DFT results

We ran HSE12s on a sheet of Sn₂TeS₆ (P-31m) (2 layers) and found that its theoretical minimum vertical band gap is 2.236 eV.
We ran SevenNet-l3i5 (machine-learned potential) on ZnCd₅SnO₈ (Immm) and found that its V/N is 13.9 Å³/atom.
We ran r²SCAN+SOC on CsCaSbCl₆ (P312) (remark: doubtful: it includes the strain energy of another functional's geometry) and found that its enthalpy of formation is -1.88 eV per atom.
When the (100) surface of BaPtGa3 (I4mm) (6.7 Å film) is calculated with GGA-PBEsol, the specific surface energy is 0.92 J/m2.
When neutral Sc_Sb (site 1 of 3) in Sc₄Sb₃Se (Pmm2) (32-atom cell) is calculated with SOGGA, the density of states within about 0.4 eV of the Fermi energy is 0.657 states/eV per atom.
When Cl_O (site 2 of 5) in ordered Mg₀.₂Zn₀.₈O (R3m) (1 in 20) is calculated with BEEF-vdW (remark: doubtful: it includes the strain energy of another functional's geometry), the substitution energy is 2.38 eV.
When Y₅HfP₆ (C2/m) is calculated with GGA-PBEsol, the V/N is 21.0 Å³/atom.
When As_Al in A15 V₃Al (25% As) is calculated with HSE, the density of states within about 0.4 eV of the Fermi energy is 0.721 states/eV per atom, the spin polarization P close to the Fermi level is -39.73 %, the net spin magnetisation per cell is 5.877 μ_B and the largest local magnetic moment (spin contribution) is 0.380 μ_B.
We ran GGA-PBEsol on Hf_V in NaAgV₂O₄F₄ (P2/c) (1 in 8) and found that its net spin magnetisation per cell is 1 μ_B and its largest local magnetic moment (spin contribution) is 0.221 μ_B.
When the (11-20) surface of Rb4BeP2 (R-3m) (8.6 Å film) is calculated with HSE, the CBM depth below vacuum is 2.01 eV.
We ran GGA-PBEsol on BaNiGa₂ (R-3m) and found that its enthalpy of formation is -0.41 eV per atom.
When the (001) facet of TiPd₂ (I4/mmm) (12.9 Å film) is calculated with BEEF-vdW, the theoretical bandgap energy is 0.00 eV.
We ran HSE on In₂GaAl₂P₃Sb₂ (C2) and found that its enthalpy of formation is -0.35 eV per atom.
When the (001) facet of hafnium(IV) nitride (C2/m) (16.2 Å film) is calculated with r²SCAN, the theoretical minimum vertical band gap is 1.554 eV. When bulk Hf3N4 (I-43d) is measured, the band gap is 2.05 eV (soft X-ray absorption and emission spectroscopy).
When ScSb₃Se₄Te₂ (Cm) is calculated with rev-vdW-DF2, the theoretical bandgap energy is 0.50 eV.
We ran r²SCAN on Ir substituting for Co in Ba2CoZnN (P4/mmm) (1 in 6) and found that its substitution energy is -1.03 eV.
When HfNiAl (P-62m) is calculated with PET-OMat-S (machine-learned potential), the V/N is 15.6 Å³/atom.
When neutral Y_Mg (site 2 of 3) in CaMg₅Y₄ (P4/mmm) (40-atom cell) is calculated with r²SCAN, the average outward relaxation of the first-neighbor shell around the defect is 0.044 Å and the maximum atomic displacement in the host lattice is 0.125 Å.
When neutral Y_Ir in SrYIr₄ (F-43m) (24-atom cell) is calculated with r²SCAN, the average outward relaxation of the first-neighbor shell around the defect is 0.079 Å and the maximum atomic displacement in the host lattice is 0.157 Å.
When 2H delafossite YCuO₂ is calculated with HISS, the theoretical max. energy gap near E_F is 4.536 eV and the theoretical HOMO-LUMO gap is 4.536 eV. Experiment gives YCuO2 (phase not stated) an optical gap of 3.5 eV.
We ran r²SCAN on MgWO4 (I41/a) and found that its density is 6.906 g/cc, its mean NN distance is 1.870 Å, its lattice parameter along the a axis is 4.933 Å, its unit-cell parameter c is 10.76 Å and its average nearest-neighbor distance around Mg (CN = 8) is 2.253 Å. When MgWO4 (P2/c) is measured, the density is 6.89 g/cm³.
We ran DFT-LDA on Li_Ag (site 1 of 2) in Ag₄Al₅ (P-1) (1 in 16) and found that its density of states within about 0.4 eV of the Fermi energy is 0.329 states/eV per atom.
When neutral Ca_Mg in CaMg₂Cu₂ (I4/mmm) (25-atom cell) is calculated with r²SCAN, the density of states within about 0.4 eV of the Fermi energy is 0.453 states/eV per atom.
When indium niobate (C2) is calculated with r²SCAN, the theoretical bandgap energy is 3.39 eV.
When P_N (site 1 of 2) in Y₅TiN₆ (C2/m) (1 in 18) is calculated with r²SCAN+D3(BJ), the density of states within about 0.4 eV of the Fermi energy is 0.172 states/eV per atom.
We ran DFT-LDA on SrB2C2 (I4/mcm) and found that its conduction-band effective mass is 0.95 m₀.
When the (001) facet of cadmium diarsenide (P4₁2₁2) (15.4 Å film) is calculated with r²SCAN, the specific surface energy is 0.35 J/m2.
When LiH₂N (C2/c) is calculated with PET-OMAD-S+D3(BJ) (machine-learned potential), the V/N is 7.5 Å³/atom. When LiH2N (I-4) is measured, the volume is 8.15 Å³/atom (diffraction).
When the (010) surface of NiAuSn2 (Pmmn) (9.0 Å film) is calculated with r²SCAN+rVV10, the density of states within about 0.2 eV of the Fermi energy is 0.479 states/eV per atom.
We ran SG4 on the (100) facet of CsRbH₂Cl₄ (I422) (14.3 Å film) and found that its CBM depth below vacuum is 1.46 eV.
We ran r²SCAN on As_O in B1 cadmium(II) oxide (6.25% As) and found that its lattice parameter along the a axis is 4.775 Å, its average distance from the impurity site to the 6 nearest atoms is 2.564 Å and its ΔV_atom/V_atom is 4.462 %.
We ran PET-MAD-S 1.6 (machine-learned potential) on As_Si (site 2 of 4) in TiNi₃Si₈ (C2/m) (1 in 24) and found that its substitution energy is 1.02 eV.